* Lu₂TiO₅ (Cmcm, orthorhombic), native titanium interstitial: the study of a defect in HSE06 (with r2SCAN's lattice and size correction) HSE06 energy separation between the deepest defect level and the nearest band edge 1.70 eV
* Ti₄₇ReIn₁₆ (Cm, monoclinic): DFT-r2SCAN formation energy from the elements -0.19 eV/atom
* InSnF₃ (Cm, monoclinic): r2SCAN+rVV10 compression modulus 11 GPa
* AgCd2GaS4 (Pmn21): r2SCAN+rVV10, without spin-orbit coupling, over all directions electron effective mass m* 0.18 m_e
* inverse perovskite Ba3PbO (Pm-3m), (211) surface: DFT-r2SCAN surface energy γ 0.55 J m-2
* Hf2ZrC2 (C2/m), (10-1) surface: the study of adsorption in HSE06 (starting from r2SCAN's structures) HSE06 ΔE_ads(H) -0.919 eV
* Lu3Ga5O12 (Ia-3d), interstitial Al: a hydrogen-like model (on r2SCAN's band mass) (remark: a hydrogen-like estimate) position of the defect's donor level below E_CBM 0.03 eV
* CrZrSbO₆ (P4₂nm, tetragonal), neutral vacancy on the oxygen sublattice, O-rich: r2SCAN+U E_f 4.34 eV
* Ti₁₅WO₃₂ (P-4m2, tetragonal): r2SCANh calculated band gap 0.00 eV
* La2NCl (R-3m), (0001) surface, slab: large: DFT-r2SCAN E_ads(O) from r2SCAN -3.04 eV
* Sr2Ru3O8 (C2/m), (100) surface, slab: large: DFT-r2SCAN E_ads of CH₃ (r2SCAN) 0.91 eV
* InNbO₄ (P2/c, monoclinic): r2SCAN+rVV10 cell volume per atom 12.0 Å³ per atom; vs measured: volume 11.96 Å³/atom (diffraction)
* Mn₂Fe(CN)₆ (P-31m, trigonal), interstitial calcium atom: DFT-r2SCAN change in total magnetization of the cell upon insertion of one Ca atom 2 μB
* HgZn₂Te₂Se (Cmc2₁, orthorhombic): r2SCAN+rVV10 magnetic moment per atom 0.00 μ_B/atom
* Sc3SiSe2 (Immm): RPBE ΔE_N (RPBE) -0.53 eV
* ScPd₅Sb (P4/mmm, tetragonal): DFT-r2SCAN formation energy from the elements -0.71 eV/atom
* CuTaS3 (Pnma): the study of doping limits (r2SCAN+rVV10, against HSE06's band edges) p-type doping limit above the VBM -0.19 eV, n-type pinning energy below the CBM -0.82 eV
* TbReB₄ (Pbam, orthorhombic): DFT-r2SCAN calculated density 10.34 g/cc, ΔE vs. competing phases -25 meV/atom, total DOS at the Fermi energy 0.25 per eV per atom
* β-Mn-type Mo₃Al₂C(211) surface: r2SCAN+rVV10 surface energy γ 2.57 J m-2
* Co₇Pt (Fm-3m, cubic): DFT-r2SCAN magnetic moment per atom 1.73 μ_B/atom
* SrPbSe2 (P4/mmm): r2SCAN+rVV10 formation energy from the elements -1.53 eV/atom
* K₂AuI (P2₁/m, monoclinic), neutral vacancy on the iodine sublattice: r2SCAN+rVV10 ΔM_tot per vacancy 0.99 μB
* HfZr₄N(100) surface (C2/c, monoclinic): RPBE ΔE_H (RPBE) -1.036 eV
* BiCd2O2(AsO4) (Cmc21): DFT-PBEsol cell volume per atom 13.9 Å³ per atom
* D024 ThPd₃: DFT-r2SCAN modulus of rigidity (G) 53 GPa, E-modulus 142 GPa
* Ag₆Mo₁₀O₃₃ (P-1, triclinic): the study of doping limits (r2SCAN, against HSE06's band edges) n-type pinning energy below the CBM 0.833 eV, p-type doping limit above the VBM 1.45 eV
* BaPd₂Zn₃ (P6/mmm, hexagonal): r2SCAN+rVV10 formation energy from the elements -0.47 eV/atom
* Ti3P-type Ta₃Si(110) surface: r2SCAN+rVV10 workfunction 3.82 eV
* HgBeTe₂ (I-42d, tetragonal), tin-on-tellurium substitution: the study of a defect (r2SCAN+rVV10, against HSE06's band edges) defect formation energy at mid-gap under the most favorable growth conditions 2.06 eV
* Ac₂O₃ (Ia-3, cubic): DD-r2SCANH with r2SCAN's spin-orbit coupling calculated band gap 4.85 eV
* LuOI (P4/nmm, tetragonal): optB86b-vdW formation energy from the elements -2.76 eV/atom
* Ag13Ga5 (Pm): DFT-r2SCAN formation energy from the elements -0.01 eV/atom